Computed values

Formula; Space group; System; Method; Remark; Result; measured
Ba2LaTaO6; C2/m; -; DD-r2SCANH; -; "calculated widest gap near the Fermi level 6.078 eV; calculated gap between filled and empty levels 6.078 eV"; -
Ta5AlSi2; I4/mcm; neutral tantalum antisite on the aluminum site (Ta_{Al}), 32-atom supercell, referenced to the pure elements; PET-MAD-S 1.6 (machine-learned potential); -; formation energy 2.31 eV; -
ordered Sr0.5Ca0.5IrSi; P4mm; neutral iridium antisite on the silicon site (Ir_{Si}) (site 2 of 2), 24-atom supercell, referenced to the pure elements; vdW-DF-cx; doubtful: it includes the strain energy of another functional's geometry; formation energy 2.63 eV; -
K2IrBr6; Fm-3m; -; MACE-MPA-0 (machine-learned potential); -; formation energy -1.09 eV/atom; -
bismuth sulphide; R-3c; -; PBEsol; -; volume 27.2 Å³/atom; Bi2S3 (Pnma): volume = 25.35 Å³/atom (diffraction)
TiPt4Se5Te5; P3m1; neutral native titanium interstitial (Ti_{i}), supercell of 45 atoms; r2SCAN; -; "density of states within about 0.4 eV of the Fermi level 0.390 states/eV per atom; spin polarisation near the Fermi level 23.24 %; net spin moment of the cell 3.275 μB; largest spin moment on one atom 1.011 μB"; -
rhombohedral barium metatitanate; -; rubidium replacing barium (Rb_{Ba}), 1 of 9 replaced; r2SCAN; -; substitution energy 5.18 eV; -
Ge3C; R-3m; (11-20) surface, slab thickness = 9.1 Å; BEEF-vdW; doubtful: it includes the strain energy of another functional's geometry; surface energy 0.46 J/m2; -
Sr2Pd3CuZn4; P-4m2; gold replacing zinc (Au_{Zn}) (site 3 of 3), Au doping level: 25%; r2SCAN+D3(BJ)-ATM; -; density of states within about 0.4 eV of the Fermi level 0.324 states/eV per atom; -
NdTeCl; -; slab model of the (001) surface, thickness: approx. 8 Å; PBEsol; -; largest spin moment on one atom 3.018 μB; -
ZrVO4F; C2/m; -; mTASK; -; electron effective mass 1.64 m_e; -
PbGeGa2F10; C2; -; HLE17; -; electron effective mass 0.72 m_e; -
Ca2Pt2GaSn3; Cm; -; PBEsol; without LO-TO splitting; highest zone-center phonon 203 cm-1; -
Zr3VSe8; R-3m; -; PBEsol+DMFT; -; calculated band gap 0.00 eV; -
BaSiTe3; P-1; -; r2SCAN; -; electron effective mass 0.81 m_e; -
Cu3AsS4; Pmn21; Sb substituting for S (site 2 of 3), 1 in 16; HSE06; -; substitution energy 2.11 eV; -
Ca2Pt3PdAl4; P-4m2; neutral Pd vacancy, 40-atom cell; r2SCAN; -; "mean outward shift of the defect site's first shell of neighbours -0.219 Å; largest shift of a host atom 0.235 Å"; -
BaZn2Si2; I4/mmm; neutral vacant barium site (Va_{Ba}), supercell of 25 atoms; r2SCAN; -; density of states within about 0.4 eV of the Fermi level 0.250 states/eV per atom; -
Li2B2Se3S; C2; -; rMS-RPBEl; -; electron effective mass 0.43 m_e; -
D03-ordered triiron aluminide; -; antimony replacing iron (Sb_{Fe}) (next to 8 Fe), 1 of 24 replaced; SOGGA11; doubtful: it includes the strain energy of another functional's geometry; substitution energy 0.89 eV; -
Cs2Tl3Cl5; C2/m; (100) surface, 20.0 Å film; PBEsol; -; electron affinity 2.34 eV; -
RuB2; Pmmn; Ge substituting for Ru, 1 in 8; PBEsol; -; substitution energy 4.44 eV; -
Sc2VFeO6; P21/c; -; r2SCAN; -; "mean distance from V to its 6 nearest neighbours 1.996 Å; mean distance from Fe to its 6 nearest neighbours 2.015 Å"; -
ordered Cs0.5Rb0.5NbN2; F-43m; -; PET-OMAD-S (machine-learned potential); -; bulk modulus 98 GPa; -